Computed values

formula & symmetry & system & theory & result & experiment \\
\hline
cubic Cl$_6$TeTl$_2$ & Fm$\bar{3}$m & +2% [001] uniaxial strain & PET-MAD-S 1.6 (machine-learned potential) & lowest optical phonon frequency at Γ (imaginary shown as negative) -46.66 cm-1 & - \\
trigonal N$_8$Nb$_3$Ta$_3$V$_2$ & P3m1 & -2% [11$\bar{2}$0] uniaxial strain & PBE & computed E$_{gap}$ 0.00 eV & - \\
orthorhombic CoFe$_3$Ni$_4$Pt$_4$ & Pmm2 & - & TPSS & N(E) within ~0.4 eV of E$_F$ 0.847 states/eV per atom; spin polarization around the Fermi energy -51.81 %; highest spin magnetic moment among all atomic sites 3.114 μ_B & - \\
SnMoS4 & Cm & -1.5% biaxial strain in the (100) plane & PBE+D3(BJ) & N(E) within ~0.2 eV of E$_F$ 0.353 states/eV per atom; E$_{strained}$ − E$_{unstrained}$ 4.617 meV atom⁻¹; avg. in-plane stress (+ = tension) -2.436 GPa & - \\
trigonal CoFe$_2$Pd & P3m1 & - & r2SCAN+rVV10 & magnetization M 2.02 Bohr magnetons per atom & - \\
trigonal CSi$_3$ & P3m1 & +2.4% [0001] uniaxial strain & PBE & N(E) within ~0.2 eV of E$_F$ 0.268 states/eV per atom; average Fermi velocity 6.296 10⁵ m/s; σ$_{uniaxial}$ (tensile > 0) 5.670 GPa & - \\
hexagonal Co$_5$Ge$_3$Ni$_2$Si & P$\bar{6}$m2 & pressure: 6 GPa & r2SCAN & magnetization M 0.42 Bohr magnetons per atom & - \\
trigonal AgRhRu$_2$ & P3m1 & fixed RhCo$_2$Ag cell & PBEsol & mean nearest-neighbor separation 2.558 Å; average nearest-neighbor distance at the 12-coordinate Ru site 2.613 Å & - \\
trigonal Co$_7$Ir$_3$ & P3m1 & +0.5% (0001) biaxial strain & PBEsol & magnetization M 1.14 Bohr magnetons per atom & - \\
Mg4MnO5 & R-3m & - & MACE-MPA-0 (machine-learned potential) & B$_0$ 147 GPa & - \\
orthorhombic Ge$_3$HfO$_8$ & Cmmm & -2.4% (001) biaxial strain & PBEsol & E$_{strained}$ − E$_{unstrained}$ 14.73 meV atom⁻¹; avg. in-plane stress (+ = tension) -9.628 GPa & - \\
trigonal ordered CdS$_{0.5}$Se$_{0.5}$ & P3m1 & - & Stillinger-Weber (force field) & volume per atom 26.2 Å³/atom & - \\
orthorhombic O$_6$Si$_2$Sn & C222 & +1.6% (001) biaxial strain & MACE-MPA-0 (machine-learned potential) & volume per atom 16.6 Å³/atom & - \\
orthorhombic H$_2$Mg$_2$O$_5$Si & Imm2 & -1% (001) biaxial strain & MACE-MPA-0+D3(BJ) (machine-learned potential) & volume per atom 11.6 Å³/atom & - \\
Mg4TeSe3 & P-43m & - & HSE06 & computed E$_{gap}$ 3.03 eV & - \\
trigonal Cl$_6$PbSi & P312 & +2.25% [11$\bar{2}$0]/[0001] shear strain & PBEsol+D3 & E$_{strained}$ − E$_{unstrained}$ 0.051 meV atom⁻¹; shear component of the stress tensor 0.025 GPa & - \\
CuAu-I ordered In$_{0.5}$Ga$_{0.5}$As & - & - & PBE & volume per atom 26.6 Å³/atom & - \\
orthorhombic AgAuTe & Cmcm & -1.5% [001] uniaxial strain & PBEsol & E$_{strained}$ − E$_{unstrained}$ 0.465 meV atom⁻¹; σ$_{uniaxial}$ (tensile > 0) -0.362 GPa & - \\
cubic ZrSi$_2$ (zirconium disilicide) & Fm$\bar{3}$m & - & PET-OMat-S (machine-learned potential) & relative total energy (Cmcm phase taken as zero) 859.7 meV atom⁻¹ & - \\
hexagonal C$_2$GaTa & P6$_3$mc & - & PBEsol & effective mass of electrons 0.41 m_e & - \\
orthorhombic Al$_4$CuRu & Cmmm & - & PET-MAD-S 1.6 (machine-learned potential) & volume per atom 13.9 Å³/atom & - \\
tetragonal ordered W$_{0.5}$Mo$_{0.5}$O$_3$ & P4mm & - & PBE & lattice parameter a 5.331 Å; c-axis lattice parameter 4.066 Å; crystal density 5.400 g/cm³; mean nearest-neighbor separation 1.821 Å; minimum first-shell coordination distance d$_{min}$ of O 1.714 Å; longest O–X distance (X = first-shell neighbor) 1.913 Å & - \\
tetragonal AgHf$_2$O$_6$Sc & I$\bar{4}$2m & - & PBEsol & volume per atom 12.1 Å³/atom & - \\
L12 GaPt$_3$ & Pm$\bar{3}$m & - & PBEsol & volume per atom 14.7 Å³/atom & GaPt3 (P4/mbm): volume = 14.76 Å³/atom (diffraction) \\